With DFT-PBEsol, we obtain for matlockite (PbFCl) a second-order elastic constant C33 of 70.69 GPa, a second-order elastic constant C44 of 20.66 GPa, an isotropic Poisson ratio (VRH) of 0.336, a longitudinal acoustic velocity (polycrystalline average) of 3.423 km/s, a speed of sound (shear waves, polycrystal) of 1.701 km/s and a Debye temperature Θ_D from the average sound velocity of 210.2 K. With DFT-PBEsol, we obtain for HP3-SiS2 a second-order elastic constant C33 of 47.66 GPa, a second-order elastic constant C44 of 32.20 GPa, an isotropic Poisson ratio (VRH) of 0.211, a longitudinal acoustic velocity (polycrystalline average) of 4.727 km/s, a speed of sound (shear waves, polycrystal) of 2.860 km/s and a Debye temperature Θ_D from the average sound velocity of 337.5 K. Calculations on Ba2NH (R-3m) (+1% (0001) biaxial strain) with DFT-PBEsol yield a second-order elastic constant C33 of 51.51 GPa, a second-order elastic constant C44 of 19.77 GPa, an energy difference ΔE with respect to the unstrained lattice of 1.069 meV atom⁻¹, an average in-plane stress (tensile positive) of 0.830 GPa, an isotropic Poisson ratio (VRH) of 0.250 and a longitudinal acoustic velocity (polycrystalline average) of 3.513 km/s. With DFT-PBEsol, we obtain for Al2PAs (P3m1) (+3.6% (0001) biaxial strain) a second-order elastic constant C33 of 136.6 GPa, a second-order elastic constant C44 of 35.00 GPa, an energy difference ΔE with respect to the unstrained lattice of 28.56 meV atom⁻¹, an average in-plane stress (tensile positive) of 5.596 GPa, an isotropic Poisson ratio (VRH) of 0.235 and a longitudinal acoustic velocity (polycrystalline average) of 6.291 km/s. With DFT (LDA), we obtain for 3R-ScCuO2 a second-order elastic constant C33 of 429.0 GPa, a second-order elastic constant C44 of 18.14 GPa, an isotropic Poisson ratio (VRH) of 0.367, a longitudinal acoustic velocity (polycrystalline average) of 6.863 km/s, a speed of sound (shear waves, polycrystal) of 3.148 km/s and a Debye temperature Θ_D from the average sound velocity of 458.4 K. With DFT-PBEsol, we obtain for Nb2BAs (P63/mmc) a second-order elastic constant C33 of 369.4 GPa, a second-order elastic constant C44 of 200.0 GPa, an isotropic Poisson ratio (VRH) of 0.235, a longitudinal acoustic velocity (polycrystalline average) of 7.014 km/s, a speed of sound (shear waves, polycrystal) of 4.129 km/s and a Debye temperature Θ_D from the average sound velocity of 558.0 K. Calculations on wurtzite CdSe (P63mc) with DFT-PBEsol yield a second-order elastic constant C33 of 82.20 GPa, a second-order elastic constant C44 of 12.71 GPa, an isotropic Poisson ratio (VRH) of 0.370, a longitudinal acoustic velocity (polycrystalline average) of 3.575 km/s, a speed of sound (shear waves, polycrystal) of 1.623 km/s and a Debye temperature Θ_D from the average sound velocity of 178.9 K. Measurements on it find a C33 of 84.3 GPa, a C44 of 13.17 GPa (hexagonal), a Poisson's ratio of 0.37, a longitudinal speed of sound of 3.57 km/s (single crystal, low temperature, resonant Brillouin scattering), a transverse speed of sound of 1.54 km/s (single crystal, 300 K, piezoelectrically active shear mode) and a Debye temperature of 182 K. With DFT-PBEsol, we obtain for NbMo5Pt2 (P-4m2) a second-order elastic constant C33 of 485.1 GPa, a second-order elastic constant C44 of 61.45 GPa, an isotropic Poisson ratio (VRH) of 0.344, a longitudinal acoustic velocity (polycrystalline average) of 5.591 km/s, a speed of sound (shear waves, polycrystal) of 2.725 km/s and a Debye temperature Θ_D from the average sound velocity of 365.6 K. Calculations on TaZr2C2N (P3m1) with DFT-PBEsol yield a second-order elastic constant C33 of 475.5 GPa, a second-order elastic constant C44 of 204.7 GPa, a direction-averaged ω_p of 5.414 eV, an in-plane Drude plasma frequency of 5.614 eV, a c-axis Drude plasma frequency of 4.990 eV and a mean ρ_0 × λ over crystal directions of 11.38 10⁻¹⁶ Ω m². Calculations on wurtzite ZnS (P63mc) (+1.6% uniaxial strain along [0001]) with DFT-PBEsol yield a second-order elastic constant C33 of 149.1 GPa, a second-order elastic constant C44 of 28.26 GPa, an energy difference ΔE with respect to the unstrained lattice of 1.586 meV atom⁻¹, a uniaxial stress (tension positive) of 2.011 GPa, an isotropic Poisson ratio (VRH) of 0.305 and a longitudinal acoustic velocity (polycrystalline average) of 5.400 km/s. As measured, unstrained ZnS (P63mc) has a C33 of 140 GPa (single crystal, ultrasonic), a C44 of 28.6 GPa and a Poisson's ratio of 0.31 (single crystal). As measured, unstrained ZnS (sphalerite, F-43m) has a longitudinal speed of sound of 5.31 km/s. Calculations on lonsdaleite (C) with DFT-PBEsol yield a second-order elastic constant C33 of 1337 GPa, a second-order elastic constant C44 of 462.0 GPa, an isotropic Poisson ratio (VRH) of 0.076, an empirically estimated Vickers hardness of 80.45 GPa, a longitudinal acoustic velocity (polycrystalline average) of 18.12 km/s and a speed of sound (shear waves, polycrystal) of 12.27 km/s. When C (diamond, Fd-3m) is measured, the Poisson's ratio is 0.069 (CVD diamond), the Vickers hardness is 10000 kgf/mm², the longitudinal speed of sound is 18 km/s (293 K) and the transverse speed of sound is 12.8 km/s. With DFT-PBEsol, we obtain for chalcopyrite CuAlSe2 (I-42d) a second-order elastic constant C33 of 98.49 GPa, a second-order elastic constant C44 of 40.45 GPa, an isotropic Poisson ratio (VRH) of 0.323, a longitudinal acoustic velocity (polycrystalline average) of 4.827 km/s, a speed of sound (shear waves, polycrystal) of 2.469 km/s and a Debye temperature Θ_D from the average sound velocity of 296.9 K. With DFT-PBEsol, we obtain for InBPSb (P3m1) a second-order elastic constant C33 of 206.7 GPa, a second-order elastic constant C44 of 33.75 GPa, an isotropic Poisson ratio (VRH) of 0.245, an empirically estimated Vickers hardness of 7.170 GPa, a longitudinal acoustic velocity (polycrystalline average) of 5.105 km/s and a speed of sound (shear waves, polycrystal) of 2.966 km/s. With DFT-PBEsol, we obtain for Ge3Sn (P-4m2) a second-order elastic constant C33 of 94.73 GPa, a second-order elastic constant C44 of 44.80 GPa, an isotropic Poisson ratio (VRH) of 0.245, an empirically estimated Vickers hardness of 5.451 GPa, a longitudinal acoustic velocity (polycrystalline average) of 4.429 km/s and a speed of sound (shear waves, polycrystal) of 2.573 km/s. With rev-vdW-DF2, we obtain for 3R-WSe2 (R3m) a second-order elastic constant C33 of 43.83 GPa, a second-order elastic constant C44 of 14.93 GPa and an isotropic Poisson ratio (VRH) of 0.214. With DFT-PBEsol, we obtain for InGaP2 (P3m1) a second-order elastic constant C33 of 159.6 GPa, a second-order elastic constant C44 of 32.44 GPa, an isotropic Poisson ratio (VRH) of 0.273, an empirically estimated Vickers hardness of 5.932 GPa, a longitudinal acoustic velocity (polycrystalline average) of 5.278 km/s and a speed of sound (shear waves, polycrystal) of 2.949 km/s. Calculations on hafnon (HfSiO4) (under 3 GPa) with DFT-PBEsol yield a second-order elastic constant C33 of 504.0 GPa, a second-order elastic constant C44 of 112.7 GPa, an isotropic Poisson ratio (VRH) of 0.303, a longitudinal acoustic velocity (polycrystalline average) of 7.475 km/s, a speed of sound (shear waves, polycrystal) of 3.977 km/s and a Debye temperature Θ_D from the average sound velocity of 601.6 K. Calculations on Li2CN2 (I4/mmm) with DFT-PBEsol yield a second-order elastic constant C33 of 141.6 GPa, a second-order elastic constant C44 of 6.84 GPa, an isotropic Poisson ratio (VRH) of 0.361, a longitudinal acoustic velocity (polycrystalline average) of 6.872 km/s, a speed of sound (shear waves, polycrystal) of 3.201 km/s and a Debye temperature Θ_D from the average sound velocity of 473.6 K. Calculations on InGaN2 (P3m1) with DFT-PBEsol yield a second-order elastic constant C33 of 309.0 GPa, a second-order elastic constant C44 of 60.20 GPa, an isotropic Poisson ratio (VRH) of 0.299, an empirically estimated Vickers hardness of 10.80 GPa, a longitudinal acoustic velocity (polycrystalline average) of 6.151 km/s and a speed of sound (shear waves, polycrystal) of 3.296 km/s. Calculations on SrGaSnH (P3m1) (+0.8% biaxial strain in the (0001) plane) with DFT-PBEsol yield a second-order elastic constant C33 of 51.92 GPa, a second-order elastic constant C44 of 32.02 GPa, an energy difference ΔE with respect to the unstrained lattice of 1.038 meV atom⁻¹, an isotropic Poisson ratio (VRH) of 0.187, a longitudinal acoustic velocity (polycrystalline average) of 3.999 km/s and a speed of sound (shear waves, polycrystal) of 2.481 km/s. Calculations on TaWMoP3 (P-6) with DFT-PBEsol yield a second-order elastic constant C33 of 489.9 GPa, a second-order elastic constant C44 of 202.8 GPa, a direction-averaged ω_p of 3.692 eV, an in-plane Drude plasma frequency of 3.493 eV, a c-axis Drude plasma frequency of 4.062 eV and a mean ρ_0 × λ over crystal directions of 19.00 10⁻¹⁶ Ω m². Calculations on AlBN2 (R3m) (-1.6% (0001) biaxial strain) with DFT-PBEsol yield a second-order elastic constant C33 of 714.0 GPa, a second-order elastic constant C44 of 115.2 GPa, an energy difference ΔE with respect to the unstrained lattice of 7.955 meV atom⁻¹, an average in-plane stress (tensile positive) of -9.889 GPa, an isotropic Poisson ratio (VRH) of 0.270 and a longitudinal acoustic velocity (polycrystalline average) of 11.86 km/s. Calculations on AlH3 (R-3c) (under 4.5 GPa) with DFT-PBEsol yield a second-order elastic constant C33 of 150.9 GPa, a second-order elastic constant C44 of 68.54 GPa, an isotropic Poisson ratio (VRH) of 0.136, a longitudinal acoustic velocity (polycrystalline average) of 8.895 km/s, a speed of sound (shear waves, polycrystal) of 5.774 km/s and a Debye temperature Θ_D from the average sound velocity of 973.2 K. With DFT-PBEsol, we obtain for MgZnSe2 (R-3m) a second-order elastic constant C33 of 132.9 GPa, a second-order elastic constant C44 of 33.22 GPa, an isotropic Poisson ratio (VRH) of 0.292, a longitudinal acoustic velocity (polycrystalline average) of 4.741 km/s, a speed of sound (shear waves, polycrystal) of 2.568 km/s and a Debye temperature Θ_D from the average sound velocity of 318.1 K.